Simulation summary

1. MgMnGe [P4/nmm], (100) surface, 9.7 Å film: vdW-DF-C09 (remark: doubtful: it includes the strain energy of another functional's geometry) E_surf 1.71 J/m²
2. Sr₂CN₂Cl₂ [C2/m], (100)-oriented surface, thickness t = 9.5 Å: HSE06@PBE calculated Eg 4.46 eV
3. Hg2PI [R3m], sheet, 1 layer: vdW-DF-cx cleaving energy 0.36 J/m²
4. CaF2 [Pnma], Bi substituting for Ca, 1 in 8: HSE06@PBE calculated largest energy gap near the Fermi level 4.782 eV, calculated gap between the highest occupied and lowest unoccupied levels 1.840 eV, total spin magnetic moment of the cell 1 μB, highest spin magnetic moment among all atomic sites 0.332 μB; vs measured: undoped CaF2 (fluorite, Fm-3m): band gap = 12.2 eV (low temperature)
5. AgAl₄ [P-6m2], Si-on-Al substitution (site 3 of 5), 1 in every 32 substituted: PBEsol substitutional energy 0.29 eV
6. B20 MnSi, (001)-oriented surface, thickness t = 4.4 Å: LDA net spin moment 0.97 Bohr magnetons per atom
7. pyrite-type RuS2 [Pa-3], (001) surface, 8.4 Å film: HSE06 electron affinity χ 3.74 eV
8. BN [P-6m2], Si substituting for N (site 1 of 2), 1 in 24: rVV10 total spin magnetic moment of the cell 1 μB, highest spin magnetic moment among all atomic sites 0.122 μB
9. Ta₂O₅ [Cmmm]: LAK calculated direct band gap 3.454 eV; vs measured: Ta2O5 (Amm2): band gap = 4.0 eV (powder, diffuse reflectance)
10. Mg₂TiSiO₆ [R3]: PBEsol transverse wave speed cT in a polycrystalline solid 5.490 km s⁻¹, Debye characteristic temperature from elastic data 864.0 K
11. CsRbGeF₆ [F-43m], neutral O in an interstitial position, 36 atoms/cell: PBE largest atomic shift in the host crystal 1.037 Å
12. Sr₂TiTaO₆ [P4/mmm], neutral O vacancy defect (next to 1 Ta and 1 Ti), 30 atoms/cell: revPBE electronic density of states near the Fermi level (within about 0.4 eV) 0.275 states/eV per atom
13. HfSnO₄ [P-42₁m]: r2SCAN unit-cell parameter a 4.792 Å, unit-cell parameter c 6.427 Å, D_calc 8.126 g/cm^3, average nearest-neighbor distance 2.065 Å, average distance from O to its 3 nearest neighbors 2.076 Å
14. Co4HfZrSi4 [Cmmm]: PBEsol longitudinal sound speed in the polycrystalline material 6.769 km s⁻¹, transverse wave speed cT in a polycrystalline solid 3.868 km s⁻¹, Debye characteristic temperature from elastic data 543.4 K
15. alpha-quartz SiO₂: LAK (remark: doubtful: it includes the strain energy of another functional's geometry) formation energy per atom -3.07 eV per atom; vs measured: formation enthalpy = -910.86 kJ/mol (trigonal, 298 K)
16. NiBr₂ [R-3m], sheet, layer number N = 1: rVV10 electron affinity χ 5.34 eV
17. LiPd₂Sn [Fm-3m], neutral Pd vacancy defect, 32 atoms/cell: r2SCAN electronic density of states near the Fermi level (within about 0.4 eV) 0.361 states/eV per atom
18. CoNiGeSi [P2₁], (100)-oriented surface, thickness t = 9.0 Å: PW91 work function φ 4.57 eV
19. ZrTi₂O [Cmmm]: PBE electronic density of states near the Fermi level (within about 0.2 eV) 0.651 states/eV per atom, mean magnitude of the group velocity on the Fermi surface 2.862 10⁵ m/s
20. 4H-SnS₂, sheet, layer number N = 1: HSEsol calculated Eg 2.34 eV; vs measured: bulk SnS2 (4-layer polytype, P63mc): band gap = 2.22 eV (optical absorption)
21. Si₅C₂Ge₃ [I-4m2]: PET-OMAD-S (machine-learned potential) (remark: without LO-TO splitting) ω_max(Γ) 613 cm-1
22. zinc blende HfC, (110)-oriented surface, thickness t = 8.8 Å: PBEsol calculated Eg 0.00 eV
23. CdI2-type SnSe₂, sheet, thickness of 5 layers: LDA electron affinity χ 5.63 eV; vs measured: SnSe2 (P-3m1): electron affinity = 5.18 eV (n-type)
24. GeSb₂Se₄ [R3m], sheet, layer number N = 1: MACE-MPA-0 (machine-learned potential) (remark: doubtful: it includes the strain energy of another functional's geometry) formation energy per atom -0.24 eV per atom